Calculated properties

According to PBE, Mg1 S4 Sn3 in R3̄m, rhombohedral has a V/N of 23.4 Å³/atom.
According to PET-OMat-S (machine-learned potential), Mo1 Te4 V1 in P2/m, monoclinic has a V/N of 27.5 Å³/atom.
When unstrained SiC (R3m) is measured, the volume is 10.36 Å³/atom (diffraction). At the r²SCAN level, 4H-silicon carbide (+2.4% uniaxial strain along [1-100]) shows a V/N of 10.5 Å³/atom.
At the PET-OMat-S (machine-learned potential) level, CdZnS2 in R-3m shows a V/N of 18.7 Å³/atom.
According to PET-OMat-S (machine-learned potential), Cu4 O2 S1 Se1 in P2, monoclinic (-0.75% biaxial strain in the (001) plane) has a V/N of 14.6 Å³/atom.
According to PBEsol, Hf1 N3 Ta1 Zr1 in P3m1, trigonal has a V/N of 11.2 Å³/atom.
At the r²SCAN level, ordered In₀.₂₅Ga₀.₅Al₀.₂₅Sb in R3m, rhombohedral (-3% biaxial strain in the (0001) plane) shows a V/N of 29.2 Å³/atom.
According to MACE-MPA-0 (machine-learned potential), In2Al3PAs4 in Cm has a V/N of 25.0 Å³/atom.
At the r²SCAN level, La1 Ta1 Te1 in P4/nmm, tetragonal (at 8 GPa) shows a V/N of 26.6 Å³/atom.
According to EAM (force field), NiAg2Cu4 in I4mm (remark: doubtful: it relaxed to a cell whose proportions differ from the given one's by over 8%) has a V/N of 13.6 Å³/atom.
Measurements on TiN (Fm-3m) find a volume of 9.49 Å³/atom (diffraction). At the PBE level, rock-salt TiN in Fm-3m shows a V/N of 9.6 Å³/atom.
At the MACE-MPA-0 (machine-learned potential) level, C1 Ge2 Si2 in R3m, rhombohedral (at 1 GPa) shows a V/N of 16.8 Å³/atom.
According to PBEsol, S2 Se1 Sn3 in Immm, orthorhombic (-3% biaxial strain in the (100) plane) has a V/N of 23.6 Å³/atom.
At the MACE-MPA-0 (machine-learned potential) level, C1 N1 V1 W1 in Pmm2, orthorhombic shows a V/N of 9.6 Å³/atom.
According to PET-OMat-S (machine-learned potential), Li12 Mn4 O11 S1 in Amm2, orthorhombic (+2% biaxial strain in the (010) plane) (remark: not the ground state) has a V/N of 11.5 Å³/atom.
According to PBE+D3(BJ), O2 Pb1 Sn1 in I4̄m2, tetragonal has a V/N of 18.9 Å³/atom.
When unstrained F4 Na1 Sc1 (P31) is measured, the volume is 12.50 Å³/atom (293 K, diffraction). At the PBE level, F4 Na1 Sc1 in R3̄m, rhombohedral (+1.6% uniaxial strain along [0001]) shows a V/N of 12.8 Å³/atom.
According to PET-OMat-S (machine-learned potential), In1 Pd1 Sn4 Y2 in P4/mmm, tetragonal (+3% uniaxial strain along [110]) has a V/N of 24.3 Å³/atom.
According to PBEsol, ordered KSn₀.₅Ge₀.₅Br₃ in Pm, monoclinic has a V/N of 33.9 Å³/atom.
At the PET-MAD-S 1.6 (machine-learned potential) level, Ta2MoCN2 in Amm2 shows a V/N of 11.4 Å³/atom.
According to PBE, Fe1 Ga4 Tb1 in Cmcm, orthorhombic has a V/N of 17.5 Å³/atom.
According to PBEsol, double perovskite Ba₂ScNbO₆ in Fm3̄m, cubic (-0.8% biaxial strain in the (001) plane) has a V/N of 13.6 Å³/atom.
According to LDA, Y6ScGaN8 in C2/m has a V/N of 13.0 Å³/atom.
At the PET-MAD-S 1.6 (machine-learned potential) level, PF4Cl in P4/nmm shows a V/N of 16.4 Å³/atom.
When unstrained MgAl2O4 (Fd-3m) is measured, the volume is 9.42 Å³/atom (diffraction). According to PBEsol+D3, MgAl2O4 spinel in Fd-3m (-1.5% biaxial strain in the (001) plane) has a V/N of 9.4 Å³/atom.
At the PBEsol level, C1 Hf5 N4 in R3̄m, rhombohedral shows a V/N of 11.5 Å³/atom.
In the lab, NbN (P-6m2) shows a volume of 10.44 Å³/atom (diffraction). At the WC level, WC-type niobium mononitride shows a V/N of 10.8 Å³/atom.
At the SevenNet-l3i5 (machine-learned potential) level, Al3 La2 O9 Y1 in P3̄m1, trigonal shows a V/N of 10.8 Å³/atom.
According to PET-OMAD-S (machine-learned potential), C2 Hf3 N3 Zr2 in R3m, rhombohedral (-0.8% biaxial strain in the (0001) plane) has a V/N of 11.8 Å³/atom.
In the lab, unstrained Cu2NiSn (Fm-3m) shows a volume of 13.26 Å³/atom (diffraction). According to SevenNet-0 (machine-learned potential), Cu2NiSn in Amm2 (+1% biaxial strain in the (001) plane) has a V/N of 13.9 Å³/atom.
Measurements on NaNbO3 (Pbcm) find a volume of 11.88 Å³/atom (diffraction). At the PBEsol level, sodium niobium oxide in Amm2, orthorhombic shows a V/N of 12.4 Å³/atom.
At the GFN1-xTB (tight binding) level, ordered Ga₀.₅Al₀.₅Sb₀.₂₅P₀.₂₅As₀.₅ in Aem2, orthorhombic shows a V/N of 23.5 Å³/atom.